First-principles data

Crystal  Space group  Case  Functional  Atomic volume [Å³ per atom]  experimental value
orthorhombic Ti6Mn3Tl2In  Cmmm, no. 65  -  MACE-MPA-0 (machine-learned potential)  16.5  -
orthorhombic Pb3O4  Pbam, no. 55  under uniaxial strain of +3% in the [010] direction  r2SCAN+rVV10  16.8  unstrained Pb3O4 (P42/mbc): volume 18.20 Å³/atom (293 K, diffraction)
tetragonal TaNbSn  I4mm, no. 107  -  DFT-r2SCAN  19.0  -
ZnPt2In  Cmcm  -  r2SCAN+D3(BJ)+SOC  15.7  -
orthorhombic ZrAlSb2  Amm2, no. 38  -  DFT (LDA)  21.9  -
monoclinic Ag2PbO2  C2/c, no. 15  (010)-plane biaxial strain: +1.2%  DFT-PBEsol  17.1  unstrained Ag2PbO2 (C2/c): volume 17.30 Å³/atom (diffraction)
tetragonal ordered AlAs0.8Sb0.2  I-4, no. 82  under uniaxial strain of -1.6% in the [001] direction  DFT-PBEsol  24.0  -
monoclinic ordered Si0.5Ge0.5  P2_1, no. 4  under uniaxial strain of -3% in the [100] direction  PET-MAD-S 1.6 (machine-learned potential)  19.1  -
trigonal Al3P2Sb  P3m1, no. 156  under uniaxial strain of -2.4% in the [11-20] direction  PET-OMAD-S+D3(BJ) (machine-learned potential)  22.2  -
orthorhombic B2AsP  Pmc2_1, no. 26  -  PET-MAD-S 1.6 (machine-learned potential)  12.7  -
tetragonal MgAlGaSnAs4  I-4, no. 82  pressurized to 2 GPa  PBEsol+D3(BJ)  23.7  -
SiC2N4  Pn-3m  -  DFT-PBEsol  21.2  -